DFT-PBEsol run on ordered Zn0.75Cd0.25O2 (R-3, No. 148) finished: static k value = 11.0
DFT-r2SCAN run on Zr3Bi2 (R-3m, No. 166), on the lattice of Ti3Bi2 finished: lowest q = 0 optical phonon frequency ν_opt (minus sign if imaginary) = 61.46 cm-1
BEEF-vdW run on Ge3SSeTe4 (P3m1, No. 156) (remark: doubtful: it relaxed to a cell whose proportions differ from the given one's by over 8%) finished: ΔEf = 0.04 eV per atom
r²SCAN0 run on antifluorite Mg2Si, +2% biaxial strain in the (110) plane finished: theoretical smallest direct gap = 3.164 eV; vs experimental value: unstrained Mg2Si (antifluorite, Fm-3m): smallest direct gap = 2.27 eV (E0 transition at k = 0, tentative assignment, electroreflectance)
DFT-PBEsol run on Sc2CS (R3m, No. 160), +1% biaxial strain in the (0001) plane finished: lowest q = 0 optical phonon frequency ν_opt (minus sign if imaginary) = 209.1 cm-1
DFT-PBEsol run on IrPd2Al4 (Cmmm, No. 65) finished: lowest q = 0 optical phonon frequency ν_opt (minus sign if imaginary) = 119.4 cm-1, λ = 0.275, 300 K electron mean free path = 14.48 nm
DFT-HSE06 run on Ta5Ge (Cmmm, No. 65), on the lattice of Ta5Sn finished: theoretical energy gap = 0.00 eV
DFT-PBEsol run on CuAlBr4 (I-4, No. 82) finished: theoretical energy gap = 2.43 eV; vs experimental value: CuAlBr4 (P-42c): optical gap = 4.39 eV (powder, diffuse reflectance onset)